formula	symmetry	system	measured	theory	remark	result
rock-salt chromium nitride	-	-	bulk modulus = 257 GPa (powder, 300 K, synchrotron X-ray diffraction in a large-volume press)	DFT-LDA	not the ground state; doubtful	bulk modulus K 327 GPa
Fe3Pt2Ni3	Pmmm	-	-	r²SCAN	-	N(E) within ~0.2 eV of E_F 0.515 states/eV per atom; spin polarization near the Fermi level -42.10 %; maximum local spin moment 3.174 μB
CrHfO6Sr2	#12	-	-	PBE+U	-	magnetic moment 0.20 μB per atom
ordered Hf0.75Zr0.25O2	#121	under biaxial strain of +1.2% in the (100) plane	-	PET-OMAD-S (machine-learned potential)	-	strain energy per atom 3.810 meV atom⁻¹; average of the two in-plane principal stresses (tension taken as positive) 4.540 GPa
magnesite (MgCO3)	R-3c	-1.5% biaxial strain in the (11-20) plane	-	MACE-MPA-0 (machine-learned potential)	-	strain energy per atom 3.064 meV atom⁻¹; average of the two in-plane principal stresses (tension taken as positive) -3.522 GPa
ordered NiGe0.25Si0.75	#146	under biaxial strain of -1% in the (0001) plane	-	GGA-PBEsol	-	cell length a 6.300 angstrom; length of lattice vector c 7.988 angstrom; ρ_calc 7.107 g/cc; avg. NN distance r_NN 2.352 angstrom; shortest bond length from Ni to its first coordination sphere 2.330 angstrom; longest Ni bond length in the first coordination shell 2.843 angstrom
Br6Cs2LiSb	#123	-	-	HSE	-	calculated bandgap 0.34 eV
Hf2N5NbZr2	#160	under biaxial strain of -4.5% in the (0001) plane	-	GGA-PBE	-	N(E) within ~0.2 eV of E_F 0.308 states/eV per atom; strain energy per atom 68.90 meV atom⁻¹; average of the two in-plane principal stresses (tension taken as positive) -21.78 GPa
RuNiAl4	R-3m	-	-	SevenNet-l3i5 (machine-learned potential)	-	Hill shear modulus 18.57 GPa; Hill-averaged Young's modulus 52.32 GPa; C11 115.6 GPa; C12 79.64 GPa; C13 85.47 GPa; C33 132.8 GPa
GeSi4Sn	#156	+0.75% strain applied along the [1-100] axis	-	DFT-LDA	without LO-TO splitting	highest Γ-point phonon frequency 477 cm^-1
WMoS2Se2	-	sheet, +3.2% uniaxial strain along a shortest lattice vector, other dimensions held	-	r²SCAN	-	strain energy per atom 11.59 meV atom⁻¹; uniaxial membrane stress (negative in compression) 3.838 N/m
HgMgO3Zn	#156	-	-	GGA-PBEsol	-	lowest q = 0 optical phonon frequency ν_opt (minus sign if imaginary) 26.38 cm^-1
zinc-blende SiGe	F-43m	-	-	GGA-PBE	-	Hill shear modulus 53.22 GPa; Hill-averaged Young's modulus 127.0 GPa; C11 123.0 GPa; C12 41.99 GPa; C44 63.89 GPa
anatase-type zirconia	-	under biaxial strain of -1% in the (110) plane	unstrained ZrO2 (monoclinic, P21/c): highest zone-centre phonon = 757 cm⁻¹ (highest Raman-active mode, Raman spectroscopy)	GGA-PBEsol	without LO-TO splitting	highest Γ-point phonon frequency 623 cm^-1
AlAsBN	#25	-	-	PET-OMat-S (machine-learned potential)	-	bulk modulus K 118 GPa
HfC	P63mc	-	-	GGA-PBEsol	without LO-TO splitting	highest Γ-point phonon frequency 665 cm^-1
SiGe3O8	Immm	+3% biaxial strain in the (001) plane, other dimensions held	-	HSE06@PBE	-	calculated E_g (direct) 3.239 eV
AsB3PSb	#156	-	-	PBE+D3	-	mean atomic volume 14.5 Å3/atom
Nb3W2Mo	P3m1	-0.8% uniaxial strain along [11-20]	-	GGA-PBE	-	mean atomic volume 16.9 Å3/atom
PbSeSnTe	#123	-1% strain applied along the [110] axis	-	GGA-PBEsol	-	cell length a 4.385 angstrom; length of lattice vector c 6.203 angstrom; ρ_calc 7.415 g/cc; avg. NN distance r_NN 3.084 angstrom; shortest bond length from Pb to its first coordination sphere 3.084 angstrom; longest Pb bond length in the first coordination shell 3.117 angstrom
Al3As2Sb	#156	under biaxial strain of -1% in the (0001) plane	-	SevenNet-0+D3(BJ) (machine-learned potential)	-	mean atomic volume 24.4 Å3/atom
NbGe2	I4/mmm	-	-	r²SCAN	-	N(E) within ~0.2 eV of E_F 0.288 states/eV per atom; mean Fermi speed 7.569 10⁵ m/s
MnO6PdTi2	#146	keeping the MnNiTi2O6 lattice	-	GGA-PBEsol	-	N(E) within ~0.2 eV of E_F 0.322 states/eV per atom; spin polarization near the Fermi level 97.92 %; maximum local spin moment 3.761 μB
Zr2N2S	P63/mmc	-3% uniaxial strain along [1-100]	unstrained Zr2N2S (P63/mmc): volume = 14.47 Å³/atom (diffraction)	r²SCAN	-	mean atomic volume 14.4 Å3/atom
rutile-type vanadium(II) fluoride	-	-	-	MACE-MPA-0 (machine-learned potential)	without LO-TO splitting	highest Γ-point phonon frequency 424 cm^-1
AlAsGaP	#6	-	-	DFT-LDA	-	calculated E_g (direct) 1.298 eV
PtLiSi	F-43m	+1% biaxial strain in the (001) plane	-	GGA-PBEsol	-	lowest q = 0 optical phonon frequency ν_opt (minus sign if imaginary) 259.4 cm^-1
CaCr2O9Ti2	#59	-	-	PBE+U	-	formation enthalpy -2.82 eV/atom
LaNi2B2C	I4/mmm	on the lattice of LuNi2B2C	-	GGA-PBEsol	doubtful	N(E) within ~0.2 eV of E_F 0.496 states/eV per atom
tetragonal perovskite lead titanate	-	-	volume = 12.66 Å³/atom (90 K, diffraction)	GGA-PBEsol	-	mean atomic volume 12.6 Å3/atom
Ga4S2SeTe	#156	-	-	SevenNet-0+D3(BJ) (machine-learned potential)	without LO-TO splitting	highest Γ-point phonon frequency 291 cm^-1
HfO6Sr2Ti	#38	under biaxial strain of +1.5% in the (001) plane	-	r²SCAN	-	strain energy per atom 5.859 meV atom⁻¹; average of the two in-plane principal stresses (tension taken as positive) 4.911 GPa